Simulation summary

r²SCAN+rVV10 gives V2W8Mo2O35 in C2 a ρ_calc of 6.13 g cm⁻³, an energy above the lowest-energy combination of other phases of 37 meV atom⁻¹ and a cohesive energy of 6.30 eV atom⁻¹.
DFT-r2SCAN predicts that CdCo3N in Pm-3m has a ρ_calc of 9.03 g cm⁻³, an energy above the lowest-energy combination of other phases of 77 meV atom⁻¹, a cohesive energy of 3.91 eV atom⁻¹ and a total density of states (TDOS) at E_F of 0.54 per eV per atom.
r²SCAN+D4 predicts that Sb4Te(0001) in R-3m has a work function φ of 5.13 eV.
r²SCAN+rVV10 predicts that Al2S4Ti in P-3m1 has a computed VBM–CBM gap of 0.00 eV.
DFT-r2SCAN predicts that Fe2SiTi in Cm has a bulk modulus of 170 GPa.
DFT-PBEsol predicts that BIn8La16Rh15 in Imm2 has a magnetic moment per atom of 0.00 μB per atom.
Experiment gives ZnAl2O4 (Fd-3m) a formation enthalpy of -2067 kJ/mol (cubic). DFT-r2SCAN gives zinc aluminate spinel in Fd-3m a heat of formation of -2.91 eV atom⁻¹.
r²SCAN+U gives BaMn(PO4)2 in C2/m a bulk modulus of 77 GPa.
DFT-r2SCAN predicts that the (131) surface of ScTi2N3 in C2/m has a work function φ of 2.45 eV.
r²SCAN+rVV10 predicts that AgAu3Pt2(010) in Cmcm has a work function φ of 5.56 eV.
As measured, TiO2 (P42/mnm) has a Young's modulus of 284.2 GPa (density 4250 kg/m3, read from graph). As measured, TiO2 (tetragonal) has a shear modulus of 113 GPa (293 K, polycrystal average from single-crystal data). DFT-r2SCAN predicts that TiO2 in Pm-3m has a modulus of elasticity in shear of 42 GPa and a Young's modulus of 114 GPa.
In the lab, InNi2Ti (Fm-3m) shows a formation enthalpy of -114 kJ/mol (298 K, direct reaction calorimetry). DFT-r2SCAN predicts that InNi2Ti in Pmma has a heat of formation of -0.28 eV atom⁻¹.